DFT results

orthorhombic HfZr₃O₈ (space group Amm2)
functional: DFT-r2SCAN
a: 3.593 angstrom
unit-cell edge length b: 7.183 angstrom
lattice constant c: 10.43 angstrom

orthorhombic IrCo₅ (space group Cmmm)
functional: DFT-PBEsol
a: 3.545 angstrom
unit-cell edge length b: 10.52 angstrom
lattice constant c: 3.550 angstrom
theoretical density: 12.21 g/cm^3
avg. NN distance rNN: 2.456 angstrom
shortest interatomic distance: 2.429 angstrom

orthorhombic IrGe (space group Pnma)
functional: DFT-r2SCAN
a: 5.570 angstrom
unit-cell edge length b: 3.595 angstrom
lattice constant c: 6.268 angstrom
theoretical density: 14.02 g/cm^3
avg. NN distance rNN: 2.484 angstrom
shortest interatomic distance: 2.484 angstrom
measured: a = 5.611, b = 3.49, c = 6.281 Å (diffraction, on the paper's own axes)

monoclinic Al₂TaNbO₈ (space group Cm), Cd atom occupying an Al lattice site (site 1 of 2), 1-in-6 replacement
functional: DFT-PBEsol
a: 12.40 angstrom
unit-cell edge length b: 3.797 angstrom
lattice constant c: 6.547 angstrom
average distance from the dopant site to its 6 nearest neighbors: 2.157 angstrom
change in cell volume per atom: 3.881 %

Zn2SSe (space group P3m1)
functional: DFT-PBE
a: 3.949 angstrom
lattice constant c: 12.94 angstrom

hexagonal LaCu₂ (space group P6/mmm), Na atom occupying a La lattice site, 1-in-12 replacement
functional: DFT-PBEsol
a: 4.256 angstrom
lattice constant c: 3.746 angstrom
average distance from the dopant site to its 12 nearest neighbors: 3.082 angstrom
change in cell volume per atom: -0.462 %

Ti5SiN8 (space group I-4), Sb substituting for Ti (site 1 of 2), 1 in 10
functional: DFT-r2SCAN
a: 7.008 angstrom
lattice constant c: 7.034 angstrom
change in cell volume per atom: 1.563 %

2H-SiGe
functional: DFT (LDA)
a: 3.881 angstrom
lattice constant c: 6.413 angstrom

MoGe2 (space group Pnma)
functional: DFT-PBEsol
a: 6.323 angstrom
unit-cell edge length b: 3.434 angstrom
lattice constant c: 8.550 angstrom
measured: a = 6.343, b = 3.451, c = 8.582 Å (diffraction, on the paper's own axes)

chalcopyrite CuInSe2 (space group I-42d), P substituting for Se, 1 in 16
functional: DFT-PBEsol
a: 5.731 angstrom
lattice constant c: 11.64 angstrom
average distance from the dopant site to its 4 nearest neighbors: 2.357 angstrom
change in cell volume per atom: -1.071 %

ω-tungsten diboride, P atom occupying a B lattice site (site 3 of 3), 1-in-32 replacement
functional: DFT-r2SCAN
a: 3.031 angstrom
lattice constant c: 14.05 angstrom
average distance from the dopant site to its 3 nearest neighbors: 1.863 angstrom
change in cell volume per atom: 1.818 %

monoclinic BiSb₃Se₃Te₃ (space group Cm)
functional: PBE+D3(BJ)
a: 7.236 angstrom
unit-cell edge length b: 4.177 angstrom
lattice constant c: 19.46 angstrom

InGa3Se4 (space group P3m1), Fe substituting for Ga (site 2 of 3), 1 in 12
functional: PBE+D3(BJ)
a: 3.851 angstrom
lattice constant c: 15.81 angstrom
average distance from the dopant site to its 4 nearest neighbors: 2.391 angstrom
change in cell volume per atom: -0.870 %

SnSi5Ge6 (space group Cm)
functional: DFT-PBEsol
a: 13.23 angstrom
unit-cell edge length b: 3.989 angstrom
lattice constant c: 11.30 angstrom
theoretical density: 4.279 g/cm^3
avg. NN distance rNN: 2.415 angstrom
∠(a, c) of the conventional cell: 115.2 deg

hexagonal MoSeTe (space group P6₃mc), P atom occupying a Se lattice site, 1-in-8 replacement
functional: PBE+D3(BJ)
a: 3.393 angstrom
lattice constant c: 12.90 angstrom
average distance from the dopant site to its 3 nearest neighbors: 2.407 angstrom
change in cell volume per atom: -1.674 %

monoclinic silica (SiO₂) (space group C2), Al atom occupying a Si lattice site (site 3 of 3), 1-in-8 replacement
functional: DFT-PBE
a: 7.656 angstrom
unit-cell edge length b: 12.32 angstrom
lattice constant c: 5.043 angstrom
average distance from the dopant site to its 4 nearest neighbors: 1.756 angstrom
change in cell volume per atom: 3.177 %

trigonal PdCoNi (space group P3m1)
functional: DFT-PBEsol
a: 2.594 angstrom
lattice constant c: 6.201 angstrom
theoretical density: 10.30 g/cm^3
avg. NN distance rNN: 2.471 angstrom
mean interatomic distance between palladium and its 12 nearest neighbouring atoms: 2.610 angstrom

tetragonal MgCu₂ (space group I4₁/amd)
functional: DFT-r2SCAN
a: 4.929 angstrom
lattice constant c: 6.937 angstrom
theoretical density: 5.967 g/cm^3
avg. NN distance rNN: 2.598 angstrom
mean interatomic distance between magnesium and its 16 nearest neighbouring atoms: 2.917 angstrom
measured: MgCu2 (Fd-3m): density = 5.7924 g/cm³ (single crystal, 200 K)

rhombohedral GeSb₂Se₂Te₂ (space group R3m)
functional: rev-vdW-DF2
a: 4.155 angstrom
lattice constant c: 39.72 angstrom
theoretical density: 6.117 g/cm^3
avg. NN distance rNN: 2.888 angstrom
avg. interlayer spacing: 13.24 angstrom

CrVO4-type ferric vanadate, Mo atom occupying a vanadium lattice site, 1-in-6 replacement
functional: DFT-PBE
remark: not the ground state
a: 5.704 angstrom
unit-cell edge length b: 8.450 angstrom
lattice constant c: 6.241 angstrom
average distance from the dopant site to its 4 nearest neighbors: 1.783 angstrom
change in cell volume per atom: 1.549 %

monoclinic GaAl₂B₂N₅ (space group Cm), Mg atom occupying an Al lattice site (site 1 of 2), doped with 12.5% magnesium
functional: DFT-PBEsol
a: 15.05 angstrom
unit-cell edge length b: 2.860 angstrom
lattice constant c: 4.215 angstrom
average distance from the dopant site to its 4 nearest neighbors: 1.986 angstrom
change in cell volume per atom: 0.848 %

orthorhombic MgCdSSe (space group Pmm2)
functional: DFT-PBEsol
a: 4.168 angstrom
unit-cell edge length b: 4.168 angstrom
lattice constant c: 17.52 angstrom

tetragonal Na₄MgAu (space group I422), Li atom occupying a Mg lattice site, 1-in-4 replacement
functional: DFT-PBEsol
a: 7.804 angstrom
lattice constant c: 5.392 angstrom
average distance from the dopant site to its 2 nearest neighbors: 2.700 angstrom
change in cell volume per atom: -1.228 %

monoclinic Hf₂TiMoC₄ (space group C2/m)
functional: DFT-PBEsol
a: 10.45 angstrom
unit-cell edge length b: 3.148 angstrom
lattice constant c: 5.453 angstrom
theoretical density: 10.32 g/cm^3
avg. NN distance rNN: 2.202 angstrom
∠(a, c) of the conventional cell: 100.1 deg